Simulation summary

RbCuHgF6 in #66 by r2SCAN meta-GGA => formation energy -1.96 eV/atom
ZnFeInO4 in #10 by r²SCAN+U+rVV10 => formation energy -1.79 eV/atom
CsTl4Br3Cl2 in #166 by r2SCAN meta-GGA => formation energy -1.25 eV/atom
zinc-blende silver bromide by HSEsol => formation energy -0.46 eV/atom [experiment: AgBr (II): formation enthalpy -23.78 kcal/mol (298 K)]
RbK5O3 in #156 by r2SCAN meta-GGA => formation energy -1.14 eV/atom
Sr2VMoO6 in #14 by r²SCAN+U => formation energy -2.80 eV/atom
Ag2ReI6 in #189 by r²SCAN+rVV10 => formation energy -0.09 eV/atom
NaScTe2 in #166 by r²SCAN+rVV10 => formation energy -1.41 eV/atom
Rb2Sr(O2)2 in #122 by r2SCAN meta-GGA => formation energy -1.57 eV/atom
KSbTe2 in #166 by r2SCAN meta-GGA => formation energy -0.62 eV/atom
LaGdCu7 in #36 by DFT (PBE) => formation energy -0.16 eV/atom
SrAg2Sn2 in I4/mmm by r2SCAN meta-GGA => formation energy -0.38 eV/atom
Sr2RuH6 in #225 by r2SCAN meta-GGA => formation energy -0.70 eV/atom
calcium manganite in #148 by r²SCAN+rVV10 => formation energy -2.63 eV/atom [experiment: CaMnO3 (Pnma): formation enthalpy -1238 kJ/mol (powder)]
3R-AgScO2 by r2SCAN meta-GGA => formation energy -2.50 eV/atom
TiInSn in #55, no spin by r2SCAN meta-GGA => formation energy -0.15 eV/atom